Simulation summary

GeCu2O4 [Fddd], -1% biaxial strain in the (110) plane by r2SCAN -> calculated direct band gap 1.535 eV
ordered Sc0.75In0.25N [I4/mmm] by DD-RSH-CAM -> calculated direct band gap 1.921 eV
ordered AgAlS0.5Te1.5 [C2], at 1.5 GPa by PBEsol -> calculated direct band gap 1.190 eV
GaAl5SbAs5 [P3m1], -3% biaxial strain in the (0001) plane by PBEsol (remark: doubtful: the gap is so narrow that the bands may be crossed or inverted) -> calculated direct band gap 0.237 eV
TaBiO5 [C2/c], on the lattice of VBiO5 by PBEsol -> calculated direct band gap 1.125 eV
Ag3VTe4 [P-43m], -1% biaxial strain in the (110) plane by PBEsol -> calculated direct band gap 0.740 eV
MgZn4SeTe4 [Imm2], +2.4% uniaxial strain along [001], other dimensions held by M06-SX -> calculated direct band gap 2.232 eV
RbHgInF6 [P312], on the lattice of RbHgScF6 by r2SCAN+rVV10 -> calculated direct band gap 3.606 eV
AcAgOSe [P4/nmm], +0.5% biaxial strain in the (110) plane by HSE06 -> calculated direct band gap 1.953 eV
CaMgS2 [P4/mmm] by mBEEF -> calculated direct band gap 3.126 eV
SrGeP2 [I-42d] by evGW0@r2SCAN -> calculated direct band gap 2.092 eV
half-Heusler TaIrGe, +0.8% biaxial strain in the (110) plane by HSE06 -> calculated direct band gap 2.362 eV
ordered Ga0.5Al0.5Sb [Pmm2] by HSE06 -> calculated direct band gap 1.345 eV
LaScGe2O7 [C2] by HSE06 -> calculated direct band gap 5.832 eV
YScAlN3 [P3m1], +2.4% uniaxial strain along [1-100], other dimensions held by LDA -> calculated direct band gap 1.417 eV
BiNbO4 [C2/c] by vdW-DF-cx -> calculated direct band gap 2.688 eV [observed: BiNbO4 (P-1): band gap 3.36 eV (powder, diffuse reflectance)]